OFR2 predicts that L12 TiPd3 (Pm-3m) (biaxial ε_∥ = +0.75%, (111) plane) has a calculated band gap of 0.00 eV.
r2SCAN meta-GGA gives tetragonal Co2TiSi2 (I4/mmm) (lattice fixed to that of Co2HfSi2) a resistivity from phonons at 300 K (in the basal plane) of 32.26 μΩ cm, a resistivity from phonons at 300 K (along c) of 13.67 μΩ cm, an electron-phonon coupling constant λ of 0.310 and an electrons' mean free path at 300 K of 5.736 nm.
MACE-MPA-0+D3(BJ) (machine-learned potential) gives rhombohedral Sr3Lu4O9 (R32) (remark: without LO-TO splitting) a highest zone-center phonon frequency of 666 cm⁻¹.
optB88-vdW gives rhombohedral NaAsTe2 (R-3m) (remark: doubtful: it includes the strain energy of another functional's geometry) a formation energy of -0.37 eV per atom.
vdW-DF3-opt2 gives orthorhombic Hf2AlSi2 (Immm) (biaxial ε_∥ = -1.6%, (010) plane) a density of states within about 0.2 eV of the Fermi level of 0.394 states/eV per atom.
DFT (PBEsol) predicts that trigonal CsRb2Cl3 (P-3m1) has a volume of 37.0 Å³ per atom.
r2SCAN meta-GGA predicts that tetragonal ScLa2Y (P4/mmm) (remark: without LO-TO splitting) has a highest zone-center phonon frequency of 157 cm⁻¹.
evGW@r2SCAN predicts that monoclinic InGaSTe2 (Cc) (biaxial ε_∥ = -0.5%, (001) plane) has a calculated band gap of 2.57 eV.
BLYP predicts that tetragonal HfNi2Si2 (I4/mmm) (lattice fixed to that of TiNi2Si2) has a density of states within about 0.2 eV of the Fermi level of 0.596 states/eV per atom.
Experiment gives AlN (P63mc) a volume of 10.43 Å³/atom (diffraction). MEAM (force field) gives hexagonal AlN (P63/mmc) a volume of 9.0 Å³ per atom.
When LiGaS2 (Pna21) is measured, the volume is 20.01 Å³/atom (diffraction). r2SCAN meta-GGA gives tetragonal LiGaS2 (I-42d) a volume of 20.0 Å³ per atom.
DFT (PBEsol) gives spinel TiS2 (+6.75% shear, axes [110] and [001]) a lowest optical phonon at the zone centre (negative if imaginary) of 47.08 cm⁻¹.
GLLB-SC predicts that cubic ZnTiF6 (Fm-3m) (biaxial ε_∥ = +1.5%, (001) plane) has a calculated band gap of 7.19 eV.
AM05+SOC gives trigonal V3WSi2C2 (P3m1) (lattice fixed to that of V3WAl2C2) a density of states within about 0.2 eV of the Fermi level of 0.818 states/eV per atom.
r2SCAN meta-GGA gives hexagonal Ca3GaAsO3 (P63/mmc) a hole mass (harmonic mean over directions) of 0.648 m_e.
HSE06 hybrid DFT predicts that hexagonal BeZn2STe2 (P63mc) (biaxial ε_∥ = +3%, (11-20) plane) (remark: without LO-TO splitting) has a highest zone-center phonon frequency of 556 cm⁻¹.
PET-OMat-S (machine-learned potential) predicts that cubic Ca2ZrFeO6 (Fm-3m) has a volume of 12.6 Å³ per atom.
DFT (PBEsol) gives rhombohedral Be3Zn2S3Se2 (R3m) (remark: without LO-TO splitting) a highest zone-center phonon frequency of 602 cm⁻¹.
DFT (PBEsol) predicts that monoclinic Al4PtNi (P2/m) has a volume of 14.1 Å³ per atom.
PET-OMat-S (machine-learned potential) predicts that monoclinic Mg3ZnO4 (C2/m) (ε_biax = +1.6% in the (010) plane, all other strains zero) has an energy relative to the unstrained cell of 5.719 meV/atom and a mean in-plane stress, positive in tension of 5.636 GPa.
r2SCAN meta-GGA gives tetragonal Hf4RuAl (I422) an elastic constant C33 of 177.4 GPa, an elastic constant C44 of 40.32 GPa, a Poisson's ratio (Hill average) of 0.367, a longitudinal speed of sound in a polycrystal of 3.926 km/s, a transverse speed of sound in a polycrystal of 1.802 km/s and an elastic Debye temperature of 224.3 K.
DFT-LDA gives rhombohedral Ga2Al2PN3 (R3m) a volume of 12.5 Å³ per atom.
r2SCAN meta-GGA predicts that tetragonal MgC2 (P42/mnm) (biaxial ε_∥ = -0.8%, (110) plane) has an energy relative to the unstrained cell of 1.056 meV/atom and a mean in-plane stress, positive in tension of -1.694 GPa.
r2SCAN meta-GGA predicts that rhombohedral Hg2Zn3SSe4 (R3m) (biaxial ε_∥ = +1.2%, (11-20) plane) has a strain normal to the (11-20) plane of -1.047 %.
PET-OMat-S (machine-learned potential) gives cubic CdGa2O4 (Fd-3m) (lattice fixed to that of ZnGa2O4) (remark: without LO-TO splitting) a highest zone-center phonon frequency of 766 cm⁻¹.
r2SCAN+rVV10 predicts that rhombohedral ScInSb2S6 (R3m) (biaxial ε_∥ = -1.5%, (0001) plane) has an energy relative to the unstrained cell of 4.431 meV/atom and a mean in-plane stress, positive in tension of -2.076 GPa.
DFT (PBEsol) gives In5Ga3Sb8 (I-4m2) a bulk modulus of 45 GPa.
rVV10 predicts that orthorhombic TeSe3O8 (Ama2) has a mean electron effective mass of 0.67 electron masses.
MACE-MPA-0 (machine-learned potential) predicts that hexagonal Ti6BSb2 (P-62m) has a bulk modulus of 144 GPa.
HSE06 hybrid DFT predicts that hexagonal AgNi2Cu3 (P6/mmm) has a lowest optical phonon at the zone centre (negative if imaginary) of -80.61 cm⁻¹.
AM05 predicts that tetragonal Ti4CuAg (P4/mmm) (lattice fixed to that of Ti4AuAg) has a density of states within about 0.2 eV of the Fermi level of 0.698 states/eV per atom.
PBEsol+DMFT gives orthorhombic CrAu5 (Cmmm) (biaxial ε_∥ = -2.25%, (001) plane) a calculated band gap of 0.00 eV.